Within optB88-vdW, PbFCl-type SrFCl (remark: doubtful) is found to have an orientationally averaged effective hole mass (harmonic average) of 1.659 m_0. Li2AlPTe (P4/mmm) was studied in DFT-PBEsol, where its bulk modulus K equals 47 GPa. AlInO3 (R3c) was studied in SevenNet-l3i5 (machine-learned potential), where its formation energy per atom equals -2.2 eV per atom. Within DFT (r2SCAN), Ba2SrTi3O9 (Cmmm) (under an applied pressure of 8 GPa) is found to have a longest center-to-vertex distance in the Ti coordination polyhedron of 1.978 Å and a ΔV/V of -3.930 %. Ni2AuIn3 (Cmmm) (-1% uniaxial strain along [010]) was studied in DFT-PBE, where its lattice parameter a equals 5.692 Å, its unit-cell edge length b equals 9.082 Å, its c-axis lattice parameter equals 4.484 Å, its calculated density equals 9.438 g/cm3, its average distance from each atom to its closest neighbor equals 2.685 Å and its smallest first-neighbour distance of gold equals 2.680 Å. rhombohedral BaTiO3 (R3m) (under an applied pressure of 6 GPa) was studied in DFT-PBE, where its calculated bandgap energy equals 2.2 eV. As measured, BaTiO3 (tetragonal, P4mm) at ambient pressure has a band gap of 3.3 eV. MnP-type FeP ((010) in-plane biaxial strain of -2%) was studied in DFT-PBE, where its lattice parameter a equals 5.056 Å, its unit-cell edge length b equals 3.110 Å, its c-axis lattice parameter equals 5.656 Å, its calculated density equals 6.486 g/cm3, its average distance from each atom to its closest neighbor equals 2.203 Å and its smallest first-neighbour distance of phosphorus equals 2.203 Å. As measured, FeP (orthorhombic MnP-type, Pnma) has a = 5.203, b = 3.108, c = 5.802 Å (Pnma setting, powder X-ray diffraction, on the paper's own axes). As measured, unstrained FeP (MnP type, Pnma) has a density of 6.07 g/cm³ (298 K). A 2D slab of Hf2VSe6 (-1% in-plane biaxial strain) was studied in DFT-PBE, where its work function equals 5.4 eV.